vacancy-ordered double perovskite Rb2SnCl6 in Fm-3m (at 1.5 GPa) was studied in r2SCAN meta-GGA, where its volume equals 26.9 A^3/atom. Experiment gives Rb2SnCl6 (Fm-3m) at ambient pressure a volume of 28.94 Å³/atom (diffraction). Within DFT-LDA, Li8PtO6 in R-3, rhombohedral is found to have a volume of 8.1 A^3/atom. VNbC in I-4m2, tetragonal was studied in r2SCAN meta-GGA, where its volume equals 12.9 A^3/atom. Within PET-OMAD-S (machine-learned potential), L12 ScGa3 in Pm-3m (-2.25% biaxial strain in the (111) plane) is found to have a volume of 16.1 A^3/atom. Experiment gives unstrained ScGa3 (Pm-3m) a volume of 17.17 Å³/atom (diffraction). TaWN in P3m1, trigonal was studied in WC, where its volume equals 12.7 A^3/atom. CaCN2 in R-3m, rhombohedral was studied in r2SCAN meta-GGA, where its volume equals 14.6 A^3/atom. In the lab, it shows a volume of 14.54 Å³/atom (diffraction). Hf2ZrTaN4 in I-4m2 was studied in r2SCAN meta-GGA, where its volume equals 11.4 A^3/atom. B3 AlAs (under biaxial strain of -1.5% in the (001) plane) was studied in DFT-LDA, where its volume equals 22.0 A^3/atom. In experiments on unstrained AlAs (F-43m), the volume is 22.67 Å³/atom (diffraction). NaTlO2 in R-3m, rhombohedral was studied in PBEsol+D3(BJ), where its volume equals 13.2 A^3/atom. Within AM05, NaN3 in R-3m is found to have a volume of 15.4 A^3/atom. Sr3CaO4 in Pm-3m, cubic was studied in PET-OMat-S (machine-learned potential), where its volume equals 16.8 A^3/atom. Within GGA-PBE, CsCl-type CsBr in Pm-3m is found to have a volume of 42.1 A^3/atom. PdSe in P63/mmc, hexagonal was studied in GGA-PBEsol, where its volume equals 17.8 A^3/atom. Measurements on PdSe (P42/mbc) find a volume of 19.50 Å³/atom (153 K, diffraction). W5Ti3 in R32, rhombohedral was studied in EAM (force field), where its volume equals 17.3 A^3/atom. Within r2SCAN meta-GGA, B2 MgY is found to have a volume of 27.8 A^3/atom. In experiments on it, the volume is 27.20 Å³/atom (diffraction). Within PET-OMAD-S (machine-learned potential), rutile-type SiO2 is found to have a volume of 7.9 A^3/atom. Experiment gives SiO2 (P42/mnm) a volume of 7.77 Å³/atom (diffraction). Within GGA-PBEsol, ZrTi2C3 in Immm, orthorhombic is found to have a volume of 10.9 A^3/atom. Li8Te3S in Pm-3m, cubic was studied in PET-OMAD-S (machine-learned potential), where its volume equals 20.4 A^3/atom. Within PET-OMAD-S (machine-learned potential), H-phase Ti2AlN (under biaxial strain of +1.2% in the (0001) plane) is found to have a volume of 13.1 A^3/atom. Within optB88-vdW, LaAgAl2 in P4/nmm, tetragonal is found to have a volume of 22.7 A^3/atom. antifluorite Rb2Se was studied in WC, where its volume equals 41.9 A^3/atom. In the lab, it shows a volume of 42.97 Å³/atom (diffraction). Within rigid-ion Morse (force field), cassiterite (SnO2) (under biaxial strain of -2% in the (001) plane) is found to have a volume of 11.6 A^3/atom. As measured, unstrained SnO2 (P42/mnm) has a volume of 11.92 Å³/atom (diffraction). CaF2-type PtAl2 (under biaxial strain of +0.8% in the (110) plane) was studied in SevenNet-l3i5 (machine-learned potential), where its volume equals 17.6 A^3/atom. In experiments on unstrained PtAl2 (Fm-3m), the volume is 17.20 Å³/atom (diffraction). Within PET-MAD-S 1.6 (machine-learned potential), Al3P2As in I-4m2 is found to have a volume of 21.3 A^3/atom.